When CsLuF₄ in No. 166 is calculated with PET-MAD-S 1.6 (machine-learned potential) (remark: without LO-TO splitting), the top zone-centre optical mode is 479 1/cm.
We ran PBE on ScIn2GaO6 in R3 (remark: without LO-TO splitting) and found that its top zone-centre optical mode is 610 1/cm.
When CsCl-type nickel monoaluminide ((111) in-plane biaxial strain of +1.6%, no out-of-plane cell relaxation) is calculated with PBE (remark: without LO-TO splitting), the top zone-centre optical mode is 292 1/cm.
We ran LDA on delta-tungsten mononitride in No. 187 (+2.4% uniaxial deformation along [1-100]) (remark: without LO-TO splitting) and found that its top zone-centre optical mode is 490 1/cm.
When Pb₂Zr₂P₃Cl₃ in No. 187 is calculated with PET-MAD-S 1.6 (machine-learned potential) (remark: without LO-TO splitting), the top zone-centre optical mode is 324 1/cm.
When CuCa₂GaSe₄ in No. 121 is calculated with PBE (remark: without LO-TO splitting), the top zone-centre optical mode is 231 1/cm.
When In₄GaB₃N₈ in No. 156 is calculated with PET-OMAD-S (machine-learned potential) (remark: without LO-TO splitting), the top zone-centre optical mode is 1210 1/cm.
When InAl2N3 in P3m1 (+2% uniaxial strain along [11-20]) is calculated with PET-OMat-S (machine-learned potential) (remark: without LO-TO splitting), the top zone-centre optical mode is 761 1/cm.
We ran MACE-MPA-0 (machine-learned potential) on ordered Sn₃.₅Ge₁.₅Pb in No. 156 (remark: without LO-TO splitting) and found that its top zone-centre optical mode is 209 1/cm.
We ran PBE+D3(BJ) on ScTaCl8 in P2 (+2% biaxial strain in the (001) plane, other dimensions held) (remark: without LO-TO splitting) and found that its top zone-centre optical mode is 404 1/cm.
We ran PBEsol on zinc-blende boron nitride (remark: without LO-TO splitting) and found that its top zone-centre optical mode is 1047 1/cm. In experiments on BN (F-43m), the highest zone-centre phonon is 1055 cm⁻¹ (zinc blende, UV Raman).
When hafnium germanate in No. 65 is calculated with WC (remark: without LO-TO splitting), the top zone-centre optical mode is 790 1/cm.
When Fe₂RuPd in No. 47 is calculated with PET-OMat-S (machine-learned potential) (remark: without LO-TO splitting), the top zone-centre optical mode is 224 1/cm.
When KAu3O2 in P-3m1 (on the lattice of RbAu3O2) is calculated with MACE-MPA-0 (machine-learned potential) (remark: without LO-TO splitting), the top zone-centre optical mode is 470 1/cm.
We ran PBE on RbLaS₂ in No. 166 ((0001) plane strained biaxially by -2%) (remark: without LO-TO splitting) and found that its top zone-centre optical mode is 243 1/cm.
When ordered Ga₀.₅Al₀.₅N in No. 166 (at 12 GPa) is calculated with PBEsol (remark: without LO-TO splitting), the top zone-centre optical mode is 725 1/cm.
We ran PET-OMat-S (machine-learned potential) on ordered Ge₁.₅Sn₁.₅N₄ in No. 174 (remark: without LO-TO splitting) and found that its top zone-centre optical mode is 812 1/cm.
We ran PET-OMat-S (machine-learned potential) on AgAu2In3 in P3m1 (remark: doubtful: it relaxed to a cell whose proportions differ from the given one's by over 8%; without LO-TO splitting) and found that its top zone-centre optical mode is 143 1/cm.
We ran Stillinger-Weber (force field) on ordered ZnS₀.₅Se₀.₅ in No. 186 ((0001) plane strained biaxially by +1%) (remark: without LO-TO splitting) and found that its top zone-centre optical mode is 441 1/cm.
We ran PET-OMat-S (machine-learned potential) on 3R-CaSi2 in R-3m (-2.4% biaxial strain in the (0001) plane) (remark: without LO-TO splitting) and found that its top zone-centre optical mode is 438 1/cm. In experiments on unstrained CaSi2 (layered Zintl phase, R-3m), the highest zone-centre phonon is 415 cm⁻¹ (powder, Raman spectroscopy).
When NbSiC₂ in No. 156 is calculated with PET-OMat-S (machine-learned potential) (remark: without LO-TO splitting), the top zone-centre optical mode is 705 1/cm.
We ran Stillinger-Weber (force field) on wurtzite cadmium sulphide ((0001) plane strained biaxially by +1%) (remark: without LO-TO splitting) and found that its top zone-centre optical mode is 378 1/cm. When CdS (F-43m) is measured, the highest zone-centre phonon is 246 cm⁻¹ (film, 4.1 nm, 100 K, in situ resonant Raman).
We ran PET-OMat-S (machine-learned potential) on Cd₄SSeTe₂ in No. 6 ((001) plane strained biaxially by +1.5%) (remark: without LO-TO splitting) and found that its top zone-centre optical mode is 234 1/cm.
When SrTl in No. 221 is calculated with LDA (remark: without LO-TO splitting), the top zone-centre optical mode is 98 1/cm.